Task: estimate the r2SCAN result for tetragonal CdFr2H4 [No. 139] (+5.4% shear strain between [001] and [110]) (remark: doubtful: two programs disagree under PBEsol).
Answer: minimum optical phonon frequency ω_min at the Γ point (imaginary modes negative) -139.4 cm-1

Q: What does r2SCAN give for Ba2SrPbPt2O6 [Cm] (-1.6% biaxial strain in the (010) plane)?
A: The strain energy E_s is 5.374 meV atom⁻¹ and the mean in-plane stress σ_∥ (positive = tensile) is -3.364 GPa.

Q: What does r2SCAN give for B20 RuGe [P213] (+2% uniaxial strain along [111])?
A: The volume per atom is 14.5 Å³/atom.

Q: What does rMS-RPBEl give for SrAl2O4 [Pnma]?
A: The calculated energy band gap is 4.97 eV.
When SrAl2O4 (P21) is measured, the optical gap is 6.5 eV (onset of fundamental absorption in VUV spectra).

Task: estimate the SevenNet-l3i5 (machine-learned potential) result for monoclinic ZnBa2O2Cl2 [No. 12].
Answer: volume per atom 24.6 Å³/atom

Task: estimate the HSE06 result for monoclinic Sn3Te2I2 [No. 12].
Answer: E_f -0.41 eV atom⁻¹

Task: estimate the LDA result for tetragonal Ni4VNb3 [No. 107] (remark: doubtful: it includes the strain energy of another functional's geometry).
Answer: E_f -0.12 eV atom⁻¹

Task: estimate the HSE06 result for ZrRuTe [F-43m] (+1.6% uniaxial strain along [111]).
Answer: calculated direct gap E_g,dir 1.806 eV, strain energy E_s 2.801 meV atom⁻¹ and uniaxial stress (tension positive) 2.826 GPa

Q: What does r2SCAN give for hexagonal SnNi3La2 [No. 187]?
A: The ρ_0 × λ (∥ c) is 32.27 10⁻¹⁶ Ω m².

Task: estimate the vdW-DF result for scheelite-type barium molybdate [No. 88] (+1.5% biaxial strain in the (001) plane, other dimensions held).
Answer: strain energy E_s 3.044 meV atom⁻¹ and mean in-plane stress σ_∥ (positive = tensile) 1.743 GPa

Task: estimate the PBEsol result for triclinic Nb5TaK2O16 [No. 1] (remark: doubtful: the cell isn't fully relaxed).
Answer: CBM effective mass 1.61 m_e

Q: What does PBEsol give for tetragonal GaAg3Eu [No. 107]?
A: The bulk modulus B is 72 GPa.